With r²SCAN, we obtain for $\mathrm{Hf_{Nb}}$ in zirconium tantalum niobium nitride (Zr$_2$TaNbN$_4$) in Pmm2 (1 in 4) a density of states within about 0.4 eV of the Fermi level of 0.329 states/eV per atom.
With GGA-PBEsol, we obtain for tin lead oxide (Sn$_9$Pb$_3$O$_{16}$) in C222 a bulk modulus of 50 GPa.
With GGA-PBEsol, we obtain for neutral $\mathrm{Ni_{Co}}$ in MnCoNi$_6$ intermetallic in P4/mmm (32-atom cell) a mean outward shift of the defect site's first shell of neighbours of 0.008 Å and a largest shift of a host atom of 0.010 Å.
Calculations on Zn2SeS in Pmn21 with PET-OMat-S+D3(BJ) (machine-learned potential) yield a formation energy of -0.8 eV/atom.
With LDA, we obtain for Bi substituting for Ge in GeSi4C in P3m1 (1 in 4) a density of states within about 0.4 eV of the Fermi level of 0.179 states/eV per atom.
Calculations on titanium vanadium oxide (TiVO$_4$) in P$\bar{4}$2$_1$m with WC (remark: doubtful: it includes the strain energy of another functional's geometry) yield a formation energy of -2.9 eV/atom.
Calculations on Ta substituting for Ti in TiAu4 in I4/m (16.7% Ta) with optB88-vdW (remark: doubtful) yield a density of states within about 0.4 eV of the Fermi level of 0.529 states/eV per atom.
Calculations on Bi2InSbTe6 in Cm with PET-OMAD-S+D3(BJ) (machine-learned potential) yield a volume of 30 Å³/atom.
Calculations on the (100) titanium dioxide-II surface in Pbcn (4.5 Å film) with GGA-PBE yield an electron affinity of 4.8 eV. Experimentally, TiO2 (phase not stated) has an electron affinity of 4 eV.
Calculations on W$_2$GeSi$_3$ in Cmmm with GGA-PBE yield a density of states within about 0.4 eV of the Fermi level of 0.167 states/eV per atom.
Calculations on Mo2S3Se in Pm with SevenNet-l3i5+D3(BJ) (machine-learned potential) yield a volume of 18 Å³/atom.
Calculations on a neutral Si vacancy (site 3 of 3) in GeSi7 in R3 (32-atom cell, Si-rich) with GGA-PBEsol yield a formation energy of 1.5 eV.
With LDA, we obtain for a (11$\bar{2}$0) slab of TlPb intermetallic (about 10 Å thick ({110} on the underlying cubic axes), with Sn for the outermost Pb) a density of states within about 0.2 eV of the Fermi level of 0.442 states/eV per atom.
With GGA-PBE, we obtain for BaNiF$_4$ (barium nickel fluoride) in Cmc2$_1$ a volume of 15 Å³/atom. Measurements on it find a volume of 14.59 Å³/atom (296 K, diffraction).
With GGA-PBEsol, we obtain for hafnium zirconium titanium oxide (HfZrTi$_2$O$_8$) in I$\bar{4}$m2 a volume of 12 Å³/atom.
Calculations on $\mathrm{C_{N}}$ in YN (yttrium nitride) in P6$_3$/mmc (1 in 24) with AM05 (remark: doubtful: the moment doesn't fit the electron count, so bands are partly filled on this k-mesh) yield a net spin moment of the cell of 0.750 μB and a largest spin moment on one atom of 0.493 μB.
Calculations on $\mathrm{Sn_{Sb}}$ in B$_2$AsSb in R3m (1 in 7) with PET-OMat-S+D3(BJ) (machine-learned potential) yield a substitution energy of 0.5 eV.
Calculations on the (11$\bar{2}$0) K$_5$Cl$_4$Br surface in R$\bar{3}$m (9.1 Å film) with GGA-PBEsol (remark: doubtful: it includes the strain energy of another functional's geometry) yield a surface energy of 0.3 J/m2.
Calculations on Pd$_3$PtGe$_2$Si$_2$ in Cm with MACE-MPA-0 (machine-learned potential) yield a shear modulus (Hill average) of 50.56 GPa, a Young's modulus (Hill average) of 134.9 GPa, a highest zone-centre vibration of the computed cell of 314.6 cm⁻¹ and an energy of mixing from Pd2GeSi and Pt2GeSi in the Cm structure of -6.075 meV/atom.
Calculations on the (100) surface of PtCoAl in I4mm (4.1 Å film) with LDA yield a magnetic moment of 0.6 μB/atom.
With SevenNet-0+D3(BJ) (machine-learned potential), we obtain for cotunnite-type calcium fluoride a formation energy of -3.9 eV/atom. Experiment gives CaF2 (fluorite, Fm-3m) a formation enthalpy of -1228 kJ/mol (298.15 K).
With GGA-PBE, we obtain for Ga substituting for Si (next to 1 Ge, 4 Si, 3 V and 2 W) in VW3Ge2Si6 in C2/m (1 in 18) a density of states within about 0.4 eV of the Fermi level of 0.276 states/eV per atom.
Calculations on lanthanum platinum bismuth antimonide (La$_4$Pt$_4$Bi$_3$Sb) in P$\bar{4}$3m with MACE-MPA-0+D3(BJ) (machine-learned potential) yield a formation energy of -1.1 eV/atom.
With PBE+D3(BJ), we obtain for Al2GaSe2S in Cm a volume of 23 Å³/atom.